compound  symmetry  experiment  method  theoretical band-gap energy [eV]
C18H12F4I2N2  P-1  -  r²SCAN+rVV10  3.44
Se5SnSr2Te  Cmc21  -  DFT-HSE06  0.00
Ca2GeSe4Sn  P2/m  -  r²SCAN+rVV10  1.19
osmium disilicide (OsSi2)  Cmce  band gap = 1.4 eV (approximate, from intrinsic conduction, high-temperature resistivity)  DFT-HSE06  1.43
Bi2KRbS4  C2  -  DFT-HSE06  2.25
Zn2NiO4  Imma  -  DFT-HSE06  0.77
Al4GeS7  Pmn21  -  DFT-HSE06  3.65
As2CsRbS4  C2  -  DFT-HSE06  2.73
Tl2NiMn2O6  R-3  -  r²SCAN+U+rVV10  1.14
CsSnBrCl2  I4/mcm  CsSnBrCl2 (alloy, Pm-3m): band gap = 2.42 eV (diffuse reflectance)  r²SCAN+rVV10  0.81
Li3FeAl2O6  C2/m  -  DFT-HSE06  3.80
Cs3Pu2ScTe6  C2/m  -  DFT-HSE06  1.79
Mn2Na3Te6Zr  C2/m  -  DFT-HSE06  0.00
CaMoO4  C2/m  CaMoO4 (I41/a): band gap = 3.87 eV (powder, optical band gap)  DFT-HSE06  5.52
F12RaSb2  C2  -  DFT-HSE06  7.46
C7H3O2N2Cl  P-1  -  DFT-HSE06  3.73